1. rhombohedral lanthanum nickel germanide LaNi2Ge in R-3m, #166: PBEsol+DMFT largest lasting moment of a d shell in the paramagnet 0.069 μB, largest instantaneous moment of a d shell 0.990 μB, mass enhancement of the quasiparticles 1.218
2. NiPtAu8 in P4/m: HISS (remark: doubtful: the average over energy may be far from the value at the Fermi level itself, and can even change the other way) density of states within about 0.4 eV of the Fermi level 0.309 states/eV per atom
3. cubic Ti3Ir intermetallic in Fm-3m, #225: hybrid DFT (HSE06) (remark: doubtful: the cells may be in different spin or electronic states, so their differences needn't come from the stated change) volume 15.2 Å³ per atom [expt.: Ti3Ir (Pm-3n): volume = 15.64 Å³/atom (diffraction)]
4. tetragonal Ag2HfZn3 intermetallic in P4/mmm, #123, on the lattice of Mg2HfZn3: hybrid DFT (HSE06) density of states within about 0.2 eV of the Fermi level 0.428 states/eV per atom
5. cubic palladium copper antimonide PdCu4Sb in F-43m, #216: DFT (PBEsol) formation energy -0.04 eV per atom
6. rhombohedral Ge4Si in R3m, #160: hybrid DFT (HSE06) (remark: doubtful: it includes the strain energy of another functional's geometry) formation energy 0.01 eV per atom
7. orthorhombic STa6Te3 in Amm2, #38, -1% uniaxial strain along [010]: rVV10 lowest optical phonon at the zone centre (negative if imaginary) 47.36 cm⁻¹
8. orthorhombic Mo3V intermetallic in Cmcm, #63: MACE-MPA-0 (machine-learned potential) formation energy -0.09 eV per atom
9. orthorhombic cesium gold magnesium telluride CsAuMgTe2 in Cmme, #67, +3% biaxial strain in the (010) plane, other dimensions held: DFT (r2SCAN) lowest optical phonon at the zone centre (negative if imaginary) 11.16 cm⁻¹
10. trigonal GaHKP in P3m1, #156: DFT (PBEsol) lowest optical phonon at the zone centre (negative if imaginary) 109.1 cm⁻¹, mean electronic relative permittivity 6.649, long-wavelength refractive index (mean over directions) 2.579
11. cubic NbCo2Zn intermetallic in Fm-3m, #225, +2.4% biaxial strain in the (001) plane: N12 volume 12.7 Å³ per atom
12. tetragonal strontium silver sulfide SrAg2S2 in I4/mmm, #139: DFT (r2SCAN) mean electron effective mass 0.19 electron masses
13. Zn2Sn2GeO8 in C2: rigid-ion Morse (force field) (remark: doubtful: the cell and its end members may not have kept one structure) energy of mixing from Zn2Ge3O8 and Zn2Sn3O8 in the C2/m structure 19.23 meV/atom
14. tetragonal V4CoAg intermetallic in P4/mmm, #123: DFT (r2SCAN) volume 13.3 Å³ per atom
15. CsKBr2 in R-3m: HSE12 elastic constant C13 9.68 GPa, elastic constant C33 18.99 GPa, elastic constant C44 9.48 GPa, Poisson's ratio (Hill average) 0.279, longitudinal speed of sound in a polycrystal 2.553 km/s, transverse speed of sound in a polycrystal 1.413 km/s
16. TlMnF6 in R-3: DFT (r2SCAN) density 5.340 g/cm³, mean distance to the nearest neighbour 1.938 Å, lattice constant c 14.28 Å, mean distance from the Mn site to its 6 nearest neighbours 1.903 Å
17. LaAuO3 in P21/m: SevenNet-l3i5+D3(BJ) (machine-learned potential) shear modulus (Hill average) 29.50 GPa, Young's modulus (Hill average) 80.69 GPa, Poisson's ratio (Hill average) 0.367, longitudinal speed of sound in a polycrystal 4.181 km/s, transverse speed of sound in a polycrystal 1.914 km/s, elastic Debye temperature 255.8 K
18. orthorhombic HfO8SiTi2 in Cmm2, #35: MACE-MPA-0 (machine-learned potential) (remark: without LO-TO splitting) highest zone-center phonon frequency 805 cm⁻¹
19. monoclinic aluminum indium telluride AlInTe2 in Cm, #8: optB86b-vdW density of states within about 0.4 eV of the Fermi level 0.242 states/eV per atom
20. trigonal cesium yttrium lutetium sulfide Cs2YLuS4 in P-3m1, #164: DFT (PBEsol) lowest optical phonon at the zone centre (negative if imaginary) 40.29 cm⁻¹, mean electronic relative permittivity 5.342, long-wavelength refractive index (mean over directions) 2.311, birefringence (extraordinary less ordinary index) -0.138
21. monoclinic AsB2Ga2N2Sb in Cm, #8: MS0 volume 13.9 Å³ per atom
22. tetragonal C2CrMoVW in P4mm, #99: HSEsol elastic constant C33 585.8 GPa, elastic constant C44 160.1 GPa, Poisson's ratio (Hill average) 0.258, longitudinal speed of sound in a polycrystal 7.669 km/s, transverse speed of sound in a polycrystal 4.380 km/s, elastic Debye temperature 658.7 K
23. tetragonal BaAu3Ga intermetallic in I4mm, #107, on the lattice of BaAu3Si: DFT (PBEsol) density of states within about 0.2 eV of the Fermi level 0.457 states/eV per atom, Drude plasma energy (mean over directions) 4.576 eV, Drude plasma energy (in the basal plane) 4.912 eV, Drude plasma energy (along c) 3.817 eV, resistivity times mean free path, ρλ (mean over directions) 15.36 10⁻¹⁶ Ω m², resistivity times mean free path, ρλ (in the basal plane) 13.66 10⁻¹⁶ Ω m²
24. Na2AgAsO4 in I-4: rev-vdW-DF2 formation energy -1.41 eV per atom
25. tetragonal HfTa2Ru3 intermetallic in P4/mmm, #123: MS2 density of states within about 0.2 eV of the Fermi level 1.111 states/eV per atom
26. tetragonal gallium niobate in I-4, #82, +2% uniaxial strain along [110], other dimensions held: hybrid DFT (HSE06) calculated band gap 6.51 eV
27. orthorhombic lithium nickel phosphide LiNi2P2 in Fmmm, #69: DFT (LDA) density of states within about 0.4 eV of the Fermi level 0.497 states/eV per atom
28. rhombohedral AlCdPSe in R3m, #160: DFT (PBEsol) (remark: without LO-TO splitting) highest zone-center phonon frequency 403 cm⁻¹
29. trigonal gallium aluminum nitride GaAlN2 in P3m1, #156, at 3 GPa: HSE06@PBE calculated band gap 4.35 eV
30. rhombohedral LaAlO3 in R-3c, -1% uniaxial strain along [11-20]: DD-PBE0 calculated band gap 5.27 eV [expt.: unstrained LaAlO3 (R-3c): band gap = 5.6 eV (single crystal, optical measurement)]
31. MgZn2O3 in I-4m2, -2.25% biaxial strain in the (110) plane: HSE12s calculated smallest direct gap 3.565 eV [expt.: MgZn2O3 (alloy, P63mc): band gap = 3.99 eV (film, optical transmission)]
32. Mg2Pd2Al in Immm: DFT (r2SCAN) lowest optical phonon at the zone centre (negative if imaginary) 82.12 cm⁻¹